crystal, space group, case, expt., functional, remark, result
ZnAlPS, "R3m, No. 160", -, -, Boltzmann equation in r²SCAN+rVV10, -, "Wigner coherence term as a fraction of the total lattice thermal conductivity at 300 K (r2SCAN, Boltzmann transport) 0.44 %; ratio of κ_L in the most conductive direction to that in the least conductive at 300 K (Boltzmann transport, r²SCAN) 1.16; smallest principal value of the lattice thermal conductivity tensor at 300 K from the Boltzmann transport equation with r²SCAN 20.72 W/(m K); mean relative phonon linewidth at 300 K (BTE, r2SCAN) 0.83 %; directionally averaged lattice thermal conductivity κ_L at 300 K from the r2SCAN phonon BTE 22.94 W/(m K)"
TaRh6In5, Cmmm, -, -, LDA, -, mass density 12.07 g/cm3; energy relative to the most stable decomposition products 10 meV per atom; Fermi-level density of states 0.35 per eV per atom
ScPdGe, "P-62m, No. 189", -, -, r2SCAN, -, ΔE_f -0.97 eV per atom
MgZr2Cu, "P4mm, No. 99", -, -, r2SCAN, -, ΔE_f -0.07 eV per atom
Cs2InBr5, "Pnma, No. 62", -, -, r²SCAN+rVV10, -, net magnetic moment μ 0.00 Bohr magnetons per atom
wurtz-kesterite Li2ZnSnSe4, -, -, band gap = 1.87 eV (monoclinic), HSE06, -, calculated energy gap 2.58 eV
Cu2TiTe3, "C2/m, No. 12", "wavelength: 633, thickness: 10", -, PBEsol, "only rough, in a semimetal", "ω_p,mid/ω_p,max (principal values) 0.49"
Zr5MnSb2, I4/mcm, -, -, r2SCAN, -, spectral width of the hyperbolic region 0.00 eV; chroma 6; lightness L* 75; a* 3; CIELAB b* 5; plasma energy (minimum over polarisation directions) 1.74 eV
spinel ZnCo2O4, -, -, -, r2SCAN, -, net magnetic moment μ 0.00 Bohr magnetons per atom
Hg4Se3S, "P-4m2, No. 115", -, -, r2SCAN, -, elastic shear modulus 13 GPa; Young modulus 36 GPa
Nd4SbTe3, I4/mmm, -, -, r2SCAN, -, "electrical resistivity due to phonon scattering at 300 K in the direction of highest conductivity, calculated with r²SCAN 28.33 μΩ-cm"
scheelite-type LiSmMo2O8, "I-4, No. 82", -, -, r2SCAN, -, ΔE_f -2.60 eV per atom
Zr2O, P312, -, -, linear response in r²SCAN, -, total EPC strength 0.61
Mg4ZnIn3, "P4/mmm, No. 123", -, -, r²SCAN+rVV10, -, mass density 4.98 g/cm3; energy relative to the most stable decomposition products 30 meV per atom; cohesion energy 2.22 eV per atom; Fermi-level density of states 0.34 per eV per atom
α-AgSbS2, C2/c, -, -, r²SCAN+rVV10, -, net magnetic moment μ 0.00 Bohr magnetons per atom
MgHgTe2, "P-4m2, No. 115", -, -, r²SCAN+rVV10, -, bulk modulus K 41 GPa
(111) Hg2InBi5 surface, "Cm, No. 8", -, -, r²SCAN+rVV10, -, surface energy γ 0.43 J m-2
Ag2ZrTe3, "C2/m, No. 12", -, -, r2SCAN, -, volume 28.6 Å^3/atom
Zn2SnS4, "I-4, No. 82", "start: r²SCAN, carriers: holes", -, "G0W0@r²SCAN, with spin-orbit coupling where it matters, at 300 K", -, "m*_DOS (holes, G0W0) 1.31 m_0"
(101) β-Bi2O3 surface, -, -, -, r2SCAN, -, E_vac − E_VBM 5.00 eV
C49 TiSi2, "Cmcm, No. 63", -, "TiSi2 (Fddd): bulk modulus = 148.9 GPa (single crystal, Hill average of Nakamura's measured elastic constants)", r2SCAN, -, bulk modulus K 135 GPa
MoRu3, P-6m2, -, -, "r²SCAN, at 300 K with vibrations", -, r2SCAN volume at 300 K including vibrational effects 14.12 Å^3/atom
pilsenite (Bi4Te3), -, -, -, r²SCAN+D4, -, bulk modulus K 34 GPa
Zr4PbC3, "R-3m, No. 166", -, -, r2SCAN, -, calculated energy gap 0.00 eV
La7Nb3W4O30, "R3, No. 146", -, -, HSE06, -, net magnetic moment μ 0.00 Bohr magnetons per atom
Rb2NaVOF5, "I4mm, No. 107", -, -, r²SCAN+U, -, elastic shear modulus 28 GPa; Young modulus 71 GPa
Li3Zn2Sn4, "P63/mmc, No. 194", -, -, "Meep, on r²SCAN", -, ER of the wire-grid polarizer (WGP) at 193 nm 5.6 dB; transmittance of the wire-grid polariser at a wavelength of 193 nm 27 %
PrAgAl2, "R-3m, No. 166", -, -, isotropic Eliashberg theory in r²SCAN, -, "isotropic Eliashberg T_c (r2SCAN, SOC-corrected where applicable) 1.9 K"
HgCd4Te5, "I-4, No. 82", -, -, "r²SCAN, on the structure from r²SCANh", -, electronic contribution to the dielectric constant (r2SCAN) 8.46
ThTaC2, "Pnma, No. 62", -, -, r2SCAN, -, ΔE_f -0.60 eV per atom
orthorhombic CaHfO3, "Pnma, No. 62", gap: HSE06, -, the Bethe-Salpeter equation (on r²SCAN's bands), -, "S_1 exciton binding energy (BSE) 0.557 eV; E(first bright exciton) − E(S_1) 0.000 meV; energy of the first non-dark singlet exciton relative to the lowest singlet 0.000 meV; total oscillator strength density of the lowest-lying bright exciton 1.41 per nm³; oscillator strength f of the lowest-energy bright exciton, maximized over light polarization 4.2 per nm³; ΔE_ST 55.2 meV"
Mg(ClO4)2, P21/c, -, -, Boltzmann equation in the hybrid HSE06, -, mean frequency-normalised phonon linewidth at 300 K from HSE06 Boltzmann transport 21.82 %